First-principles data

1. Cu4Ge2SeS5 (P1): r²SCAN+D3(BJ)-ATM formation energy from the elements -0.43 eV/atom
2. orthorhombic AlPt2 (No. 62): vdW-DF2 (remark: doubtful: it includes the strain energy of another functional's geometry) formation energy from the elements -0.76 eV/atom; vs lab value: AlPt2 (Pmma): formation enthalpy = -264 kJ/mol (quoted from the de Boer 1988 and Pretorius 1991 compilations)
3. trigonal GeBiTe3 (No. 162), free-standing 2D crystal, 1L: PET-MAD-S 1.6+D3(BJ) (machine-learned potential) formation energy from the elements -0.14 eV/atom
4. Au3TaSe3S (R3m): PET-OMat-S (machine-learned potential) formation energy from the elements -0.34 eV/atom
5. monoclinic Pb3Hg2Mg2GeAs8 (No. 5): PET-OMat-S (machine-learned potential) formation energy from the elements -0.02 eV/atom
6. monoclinic VMo3Te2Se6 (No. 6): rev-vdW-DF2 formation energy from the elements -0.56 eV/atom
7. Sc2Si3Ge3 (C2/m): DFT (PBEsol) formation energy from the elements -0.46 eV/atom
8. WMoSSe3 (P21/m): PET-OMat-S+D3(BJ) (machine-learned potential) formation energy from the elements -0.71 eV/atom
9. InAl3As2Sb2 (P3m1): SCAN (remark: doubtful: it includes the strain energy of another functional's geometry) formation energy from the elements -0.29 eV/atom
10. monoclinic W2TaS3Se3 (No. 8): HSE06+D3(BJ) (remark: doubtful: it includes the strain energy of another functional's geometry) formation energy from the elements -0.89 eV/atom
11. monoclinic LaBS3 (No. 11): LAK (remark: doubtful: it includes the strain energy of another functional's geometry) formation energy from the elements -1.56 eV/atom
12. monoclinic InCu5Au6 (No. 10): PET-OMat-S (machine-learned potential) formation energy from the elements -0.07 eV/atom